Simulation summary

PbCaBa (Pnma) by HSE06 => computed electronic band gap 0.61 eV
Hf2NiSi2 (C2/m), +2.4% biaxial strain in the (001) plane, other dimensions held by HSE12s => computed electronic band gap 0.00 eV
CoRu2Sb (Fm-3m), +3% biaxial strain in the (111) plane, other dimensions held by PBEsol => computed electronic band gap 0.00 eV
C18H14O2Se2 (P-1), -0.75% biaxial strain in the (010) plane by DD-r2SCANH (remark: doubtful: the k-mesh, or the interpolation on it, may be too coarse) => computed electronic band gap 1.18 eV
Ti₂Sr₂O₅ (Pmmm) by r2SCAN => computed electronic band gap 0.00 eV
N (R3̄c), strained +2.4% in shear between [11̄00] and [112̄0] by rev-vdW-DF2 => computed electronic band gap 7.02 eV [measured: N2 (Pa-3): optical gap 8.5 eV (film, 6 K, VUV absorption)]
ZnCu₂SiS₄ (Pmn2₁), under uniaxial strain of +4.5% in the [010] direction by HSE06 => computed electronic band gap 2.74 eV [measured: unstrained ZnCu2SiS4 (wurtz-stannite, Pmn21): band gap 3.1 eV (indirect, E parallel to c, extrapolated to 0 K)]
V₂SnS₅Te (P3m1), lattice fixed to that of SnMo₂S₅Te by HSE06+D3(BJ) => computed electronic band gap 0.00 eV